DFT results

r2SCAN+rVV10 gives LiGaSe2 [I-42d] a cell volume per atom of 23.0 Å³ per atom. In the lab, LiGaSe2 (Pna21) shows a volume of 22.98 Å³/atom (diffraction).

r2SCAN+D4 predicts that hexagonal WSe₂ [P6₃/mmc, hexagonal] has an E_f of -0.60 eV per atom.

PBE gives orthorhombic NbK₃Se₄ [Cmc2₁, orthorhombic] a total magnetic moment per atom of 0.00 μB per atom.

r²SCAN predicts that CsAgCl2 [Cmcm] has a ρ_calc of 4.30 g/cm^3, an energy above the convex hull of competing phases of -4 meV/atom and an E_coh of 3.01 eV per atom.

optB86b-vdW predicts that LiRhSe2 [P-3m1] has a cell volume per atom of 17.8 Å³ per atom.

PBE gives hexagonal Gd₃CSe₂F [P6₃/mmc, hexagonal] an E_f of -1.82 eV per atom.

r²SCAN predicts that monoclinic PTeO₄F [Cc, monoclinic] has an E_f of -1.92 eV per atom.

HSE06 predicts that rhombohedral ordered Sc₀.₅Al₀.₅N [R3̄m, rhombohedral] has a computed band gap E_g of 1.92 eV.

HSE06 gives KBa2Nb3O10 [I4mm] a computed band gap E_g of 2.02 eV.

PBE predicts that orthorhombic V₈Zr₄N₇ [Cmm2, orthorhombic] has a total magnetic moment per atom of 0.00 μB per atom.

r²SCAN gives cubic Laves phase Fe₂Sc a largest atom-resolved magnetic moment of 2.46 μ_B, a μ_0M_s of 0.89 T, an abs(P(E_F)) of 30 % and an energy by which FM order is favored over the best competing order of 100 meV per magnetic atom. Experimentally, Fe2Sc (P63/mmc) has a saturation moment per atom of 0.7733 μB (powder, 4 K, magnetometry).

r2SCAN+U predicts that NaCaFeF6 [P312] has an E_f of -3.23 eV per atom.

PBE gives Heusler SnPd₂Lu a G of 28.4 GPa and an elastic modulus (E) of 79 GPa.

PBE gives tetragonal CuMnThSi₂ [P4₂/mmc, tetragonal] a total magnetic moment per atom of 0.00 μB per atom.

HSE06+D3 gives rhombohedral Hg₃AsO₄I [R3, rhombohedral] a total magnetic moment per atom of 0.00 μB per atom.

r²SCAN predicts that HfNiIr2 [Cmcm] has a bulk modulus B of 255 GPa.